Simulation summary

In$_2$GaBN$_4$ (Pm) | PBEsol | directionally averaged hole effective mass (harmonic mean) 0.261 mₑ
SiTi (I-4m2) | PBE | electronic density of states near the Fermi level (within about 0.2 eV) 0.405 states/eV per atom | average Fermi velocity 4.016 10⁵ m/s
CoPt$_3$Cu$_2$ (P3m1) | PBEsol | total magnetic moment per atom 0.4 Bohr magnetons per atom
FeMoPSb (P3m1) | PBEsol | electronic DOS g(E$_F$) 0.979 states/eV per atom | average Fermi velocity 2.154 10⁵ m/s | spin polarization near the Fermi level -52.94 % | largest atomic spin magnetic moment 1.024 μB
Sr2HfSnO6 (Fm-3m), at 6 GPa | PBE | average electron effective mass 0.35 mₑ
niobium nitride (NbN) (Fm-3m), at 5 GPa | optB88-vdW | computed band-gap energy 0.0 eV; vs observed: NbN (Fm-3m) at ambient pressure: band gap 0 eV (a metal, no gap)
ScTiAl$_2$O$_6$ (I-42m), at 5 GPa | LDA | total magnetic moment per atom 0.1 Bohr magnetons per atom
eitelite Na$_2$MgC$_2$O$_6$ | PBE | V/N 11 Å³/atom; vs observed: volume 10.52 Å³/atom (diffraction)
Cd4S2SeTe (P3m1) | SevenNet-0+D3(BJ) (machine-learned potential) (remark: without LO-TO splitting) | highest-frequency Γ mode without LO–TO splitting 271 1/cm
Mn$_2$NiGaN (P4/mmm) | SevenNet-l3i5 (machine-learned potential) | V/N 11 Å³/atom
nickel nitride (Ni$_3$N) (P6$_3$22) | r2SCAN | V/N 10 Å³/atom
In$_2$GaSb$_3$ (Cm) | MACE-MPA-0 (machine-learned potential) | lowest zone-center optical phonon frequency (negative if imaginary) 34.84 1/cm